First-principles data

Calculations on Sc2PdSi2 (P4/mbm, #127) with r²SCAN yield a ρ(300 K) of 47 μΩ cm. With LAK, we obtain for pyrite-type PtBi2 (Pa-3) an average volume per atom of 28 Å3/atom. In experiments on it, the volume is 25.09 Å³/atom (diffraction). Calculations on Cs2AgIrCl6 (Fm-3m, #225) with MACE-MPA-0 (machine-learned potential) yield an isotropic aggregate V_P of 2.895 km s⁻¹, a polycrystalline transverse sound velocity of 1.634 km s⁻¹ and a Debye temperature from elastic constants of 177.2 K. With WC, we obtain for LaZrSbO6 (P312) a computed band gap of 3.3 eV.